| Crystal | Space group | System | experiment | Method | Volume per atom [Å^3/atom] |
|---|---|---|---|---|---|
| 2H-copper indium oxide | - | +2% uniaxial strain along [0001] | unstrained CuInO2 (R-3m): volume = 13.60 Å³/atom (diffraction) | AM05 | 14 |
| zinc monoxide | P4/mmm, tetragonal | -3% biaxial strain in the (001) plane | unstrained ZnO (P63mc): volume = 11.90 Å³/atom (293 K, diffraction) | DFT-LDA | 13 |
| MnPtTe2 | Pmma, orthorhombic | +2% uniaxial strain along [100] | - | DFT (PBEsol) | 21 |
| lanthanum orthotantalate | Cmmm, orthorhombic | - | LaTaO4 (Cmc21): volume = 13.72 Å³/atom (diffraction) | WC | 15 |
| LiNbO3-type manganese metastannate | - | - | MnSnO3 (R-3): volume = 12.02 Å³/atom (diffraction) | DFT (PBEsol) | 12 |
| CaMg14Ta | P-6m2, hexagonal | - | - | DFT (PBEsol) | 23 |
| Ta2Nb2VMoN6 | P-6, hexagonal | +1% uniaxial strain along [0001] | - | PET-OMAD-S (machine-learned potential) | 11 |
| rock-salt calcium monoselenide | - | - | - | DFT (r2SCAN) | 26 |